Simulation summary

* monoclinic Y4Al2O9: CAM-B3LYP theoretical largest gap near E_F 9.243 eV, theoretical energy gap between occupied and unoccupied states 9.243 eV
* Cd2OS (P3m1, trigonal), neutral Va_Cd (next to 3 O and 1 S), simulation box of 36 atoms: HISS (remark: doubtful) theoretical largest gap near E_F 1.333 eV, net spin magnetic moment per cell 2 μB
* Ga4NP2As (P-4m2, tetragonal): PBEsol theoretical largest gap near E_F 0.231 eV, theoretical energy gap between occupied and unoccupied states 0.231 eV
* Ag2PbGeS4 (Ama2, orthorhombic): HSE06 theoretical largest gap near E_F 2.303 eV, theoretical energy gap between occupied and unoccupied states 2.303 eV; vs experiment: band gap = 1.68 eV (orthorhombic)
* Mg3CdSn2O6 (Pm, monoclinic): rVV10 theoretical largest gap near E_F 1.286 eV, theoretical energy gap between occupied and unoccupied states 1.286 eV
* AcFBrI, Cl substituting for F in a sheet, 1 in 9: HSE06 theoretical largest gap near E_F 4.818 eV, theoretical energy gap between occupied and unoccupied states 4.818 eV
* Ga2Se2Te (I41md, tetragonal), Bi_Ga, 1 out of 16: SOGGA theoretical largest gap near E_F 1.378 eV, theoretical energy gap between occupied and unoccupied states 1.378 eV
* AgNCO (P21/m, monoclinic), In_Ag, 1 out of 8: DD-RSH-CAM theoretical largest gap near E_F 5.079 eV, theoretical energy gap between occupied and unoccupied states 5.079 eV
* calcium fluoride (CaF2) (Pnma, orthorhombic), Sc_Ca, 1 out of 8: optB88-vdW theoretical largest gap near E_F 6.778 eV, theoretical energy gap between occupied and unoccupied states 0.371 eV; vs experiment: undoped CaF2 (Fm-3m): band gap = 12.0 eV (298 K)
* HfSiC2 (P63mc, hexagonal), B_Si (site 2 of 2), 1 out of 12: HSE12 theoretical largest gap near E_F 1.561 eV, theoretical energy gap between occupied and unoccupied states 1.561 eV, net spin magnetic moment per cell 1 μB, largest on-site spin moment 0.331 μB
* Zr3GeO8 (Fmm2, orthorhombic), S_O (3-fold site), 1 out of 16: TASK theoretical largest gap near E_F 3.685 eV, theoretical energy gap between occupied and unoccupied states 3.685 eV
* BaSn2Te3 (Pmc21, orthorhombic), neutral Te_i, simulation box of 24 atoms: r2SCAN theoretical largest gap near E_F 0.660 eV, theoretical energy gap between occupied and unoccupied states 0.660 eV
* SrLaAgS2Te (Cmcm), neutral S-on-Ag antisite, 36-atom cell: HSE06 theoretical largest gap near E_F 1.331 eV, theoretical energy gap between occupied and unoccupied states 0.000 eV
* Bi3InSe6 (Cm): DD-RSH-CAM theoretical largest gap near E_F 0.862 eV, theoretical energy gap between occupied and unoccupied states 0.862 eV; vs experiment: Bi1.5In0.5Se3 (alloy, R-3m): band gap = 0.6 eV (film, optical)
* akimotoite (MgSiO3) (R-3): rVV10 theoretical largest gap near E_F 6.138 eV, theoretical energy gap between occupied and unoccupied states 6.138 eV; vs experiment: MgSiO3 (enstatite, Pbca): band gap = 8.8 eV (300 K, normal-incidence specular reflectance)
* ScGaMgO4 (R3m, rhombohedral): mBJ theoretical largest gap near E_F 5.338 eV, theoretical energy gap between occupied and unoccupied states 5.338 eV